formula; space group; method; mean atomic volume [Å^3/atom]; experiment
tetragonal AuCsBr3 perovskite; I4/mmm; optB88-vdW; 34.1; -
Pt3Ta; P21/m; RPBE; 16.2; volume = 15.35 Å³/atom (diffraction)
copper zinc germanium selenide; I-4; r²SCAN0; 21.7; Cu2ZnGeSe4 (I-42m): volume = 21.73 Å³/atom (diffraction)
α-manganese sulfide; Fm-3m; AM05; 24.9; volume = 17.82 Å³/atom (diffraction)
HgCl; I4/mmm; optB88-vdW; 28.0; volume = 27.35 Å³/atom (diffraction)
green phase Er211; -; r²SCAN+D3; 13.2; volume = 13.53 Å³/atom (diffraction)
NbPt3; P21/m; DFT (PBEsol); 15.4; volume = 15.35 Å³/atom (diffraction)
auricupride (AuCu3); -; HSEsol; 12.9; volume = 13.08 Å³/atom (diffraction)